DFT results

Crystal  Symmetry  System  Functional  Cell volume per atom [Å³ per atom]  lab value
tetragonal SiS2  No. 122  -1.5% (001) biaxial strain  PBE+D3(BJ)  20.7  unstrained SiS2 (I-42d): volume 21.34 Å³/atom (diffraction)
TaHfCN  P4/mmm  -  PBEsol  11.2  -
ZnSe  -  -  r2SCAN  22.8  volume 22.76 Å³/atom (diffraction)
GaAs  -  at p = 4 GPa  r2SCAN+rVV10  21.5  GaAs (F-43m) at ambient pressure: volume 22.59 Å³/atom (diffraction)
TiN  -  at p = 7.5 GPa  GFN1-xTB (tight binding)  8.9  TiN (Fm-3m) at ambient pressure: volume 9.51 Å³/atom (diffraction)
ordered CdS0.5Te0.5  No. 115  +0.75% (001) biaxial strain  PBEsol  29.4  -
half-Heusler SnNiHf  -  -  r2SCAN  18.7  volume 18.76 Å³/atom (diffraction)
hexagonal close-packed Y  -  -  r2SCAN  33.5  volume 33.01 Å³/atom (diffraction)
B1 BaS  -  +1.6% (001) biaxial strain  PBEsol  32.9  unstrained BaS (Fm-3m): volume 32.58 Å³/atom (diffraction)
K2Pt  No. 225  -  LDA  31.8  -
alpha-Bi2Mg3  No. 164  -  PET-OMAD-S (machine-learned potential)  27.6  -
W  Im-3m  -  PBEsol  15.7  volume 15.85 Å³/atom (diffraction)